WTi2S5Te [#156] | rVV10+SOC | net moment 0.0 μB per atom
cinnabar-type CdTe [P3121], +1% uniaxial strain along [1-100], other dimensions held | HSE06 | lowest optical phonon at the zone centre (negative if imaginary) 24.05 cm⁻¹
MgCd2HgS4 [#6] | LDA | calculated band gap 0.9 eV
InAlO3 [#160], +1.5% strain applied along the [11-20] axis | PET-OMAD-S (machine-learned potential) | volume 11 Å³ per atom
TaCu2 [I4/mmm] | HSE06 | energy of formation 0.2 eV per atom
MnPd2Ga [Fm-3m] | LDA | net moment 1.0 μB per atom
SnSb4Te7 [P-3m1] | LDA | volume 31 Å³ per atom
MgHfZnGa [#47] | SCAN+rVV10 | energy of formation -0.3 eV per atom
nitrogen dioxide [#204] | PET-MAD-S 1.6+D3(BJ) (machine-learned potential) (remark: without LO-TO splitting) | top optical phonon 1783 cm⁻¹ [observed: highest zone-centre phonon = 1724 cm⁻¹ (Raman)]
KH2I [#59] | HSE06+D3 | lowest optical phonon at the zone centre (negative if imaginary) -179.0 cm⁻¹
CdAlNO [#26], at the lattice parameters of ZnAlNO | HSE06 | calculated band gap 2.5 eV
3C-SiC [F-43m], +0.5% biaxial strain in the (110) plane | PBEsol (remark: without LO-TO splitting) | top optical phonon 782 cm⁻¹ [observed: unstrained SiC (3C (zinc blende), F-43m): highest zone-centre phonon = 797.5 cm⁻¹ (292 K, FTIR reflectance)]